1. monoclinic InSe, 2D sheet, 2 layers: PBE+D3(BJ) E_vac − E_CBM 3.96 eV [experiment: InSe (layered, R3m): electron affinity = 4.45 eV (few layers)]
2. GaS, As_{S} in a sheet, under +1.2% of biaxial strain in its plane, 12.5% As: HSE03 (remark: doubtful) E_vac − E_CBM 5.72 eV
3. 2H-GaAs, (10-10)-oriented surface, 10.4 Å film: HSE06@PBE E_vac − E_CBM 3.58 eV [experiment: GaAs (F-43m): electron affinity = 4.07 eV (p-type)]
4. Sb4SeS5, sheet: PBE+D3 E_vac − E_CBM 5.06 eV
5. TlInS2-II (space group R-3m), (11-20) surface, 5.8 Å film: DFT (PBEsol) E_vac − E_CBM 4.01 eV
6. MgO, (001)-oriented slab, about 8 Å thick: HSE06@PBE E_vac − E_CBM 1.38 eV
7. hexagonal GaTe (space group #194), 2D sheet, 1 layer: PBE+D3(BJ) E_vac − E_CBM 3.81 eV
8. ordered Ga0.5Al0.5P (space group #115), (100)-oriented surface, 17.5 Å film: SCAN E_vac − E_CBM 4.36 eV
9. In2GaAl2As5 (space group Cm), (010) surface, 6.2 Å film: HSE06@PBE E_vac − E_CBM 4.58 eV
10. LaSO (space group #64), (110)-oriented surface, 8.0 Å film: PBEsol+D3(BJ) E_vac − E_CBM 1.88 eV
11. ordered In0.5Ga0.5P0.5As0.5 (space group #160), (11-20)-oriented surface, 6.1 Å film: DFT (PBE) E_vac − E_CBM 4.71 eV
12. SnSiO4 (space group P-421m), (100) surface, 8.9 Å film: HSE06@PBE E_vac − E_CBM 5.03 eV
13. MgHg2Te3 (space group #119), (100)-oriented surface, 4.6 Å film: DFT (PBEsol) E_vac − E_CBM 3.77 eV
14. Nowotny–Juza LiZnP, (110)-oriented surface, 6.1 Å film: WC E_vac − E_CBM 3.50 eV
15. Pb3SSe2 (space group #71), (010)-oriented surface, 6.0 Å film: DFT (r2SCAN) E_vac − E_CBM 2.81 eV
16. ordered Zr0.5Ti0.5O2 (space group #31), (100)-oriented surface, 7.8 Å film: hybrid DFT (HSE06) E_vac − E_CBM 2.89 eV